First-principles data

When the (10-10) surface of ScZr8 [P6/mmm] (22.3 Å film) is calculated with DFT-LDA (remark: doubtful: it includes the strain energy of another functional's geometry), the E_surf is 2.13 J/m2.
When Ti2CoNi3Al10 [Amm2] is calculated with HSE12s, the calculated band gap E_g is 0.00 eV.
When the (11-20) trigonal SrSbAsO6 surface [No. 149] (7.7 Å thick layer) is calculated with DFT (PBEsol), the E_surf is 1.08 J/m2.
We ran r2SCAN meta-GGA on N on the P site (N_P) (site 1 of 8) in monoclinic gallium aluminum phosphide (Ga5Al3P8) [No. 6] (1-in-16 replacement) and found that its lattice parameter a is 6.614 angstrom, its unit cell dimension b is 3.822 angstrom, its unit-cell parameter c is 12.66 angstrom, its average distance from the impurity site to the 4 nearest atoms is 2.070 angstrom and its lattice volume change on a per-atom basis is -3.335 %.
When the (100) face of monoclinic hafnium titanium carbide (HfTi4C5) [No. 12] (8.9 Å thick layer) is calculated with HISS (remark: doubtful: it includes the strain energy of another functional's geometry), the E_surf is 4.50 J/m2.
We ran HSE06 hybrid DFT on the (001) face of orthorhombic niobium molybdenum germanide (Nb6Mo5Ge) [No. 71] (20.3 Å thick layer) and found that its density of states within about 0.2 eV of the Fermi energy is 0.525 states/eV per atom.
When neutral antisite Pt on the Cr sublattice (Pt_Cr) in tetragonal Cr-Pt compound CrPt [No. 123] (cell size N_atoms = 32) is calculated with DFT (PBEsol) (remark: not the ground state; doubtful), the average outward relaxation of the first-neighbor shell around the defect is 0.035 angstrom and the largest displacement magnitude among host-lattice atoms is 0.041 angstrom.
We ran r2SCAN meta-GGA on orthorhombic Hf3TiC3N [No. 38] and found that its lattice parameter a is 3.206 angstrom, its unit cell dimension b is 6.403 angstrom, its unit-cell parameter c is 9.114 angstrom, its crystal density is 11.24 g/cm3, its mean distance to the closest neighbouring atom is 2.245 angstrom and its mean nearest-neighbour (NN) distance of titanium for a coordination number of 6 is 2.242 angstrom.
When tetragonal nickel selenide (NiSe2) [No. 141] is calculated with HISS, the calculated band gap E_g is 0.00 eV.
When hexagonal Mg-Sc-Sn compound MgSc6Sn [No. 187] is calculated with HSE06 hybrid DFT, the average volume per atom is 23.7 Å³ per atom.
We ran DFT (PBEsol) on Ta on the Te site (Ta_Te) in orthorhombic Ag2TeSe4 [No. 55] (1-in-4 replacement) and found that its energy of substitution is -2.19 eV.
When the (010) surface of Au3In4Sb2 [Immm] (7.0 Å film) is calculated with mBEEF (remark: doubtful: the cell's symmetry or starting geometry may have kept it from a lower structure), the electron work function is 4.45 eV.
When Ge on the Ga site (Ge_Ga) in rhombohedral GaAl4P2As3 [No. 160] (1-in-4 replacement) is calculated with r2SCAN meta-GGA, the calculated largest energy gap near the Fermi level is 1.169 eV and the calculated E_LUMO − E_HOMO is 0.000 eV.
When the (010) face of orthorhombic gallium germanide (Ga5Ge) [No. 65] (17.9 Å thick layer) is calculated with DFT-LDA, the density of states within about 0.2 eV of the Fermi energy is 0.406 states/eV per atom.
When the (100) face of orthorhombic silver sulfide (Ag2S3) [No. 43] (15.0 Å thick layer) is calculated with DFT (PBEsol), the calculated band gap E_g is 0.84 eV.
We ran DFT-LDA on zircon-type YVO4 and found that its calculated largest energy gap near the Fermi level is 2.811 eV and its calculated E_LUMO − E_HOMO is 2.811 eV. When it is measured, the optical gap is 3.78 eV (at an unstated temperature, by optical absorption, on a single crystal).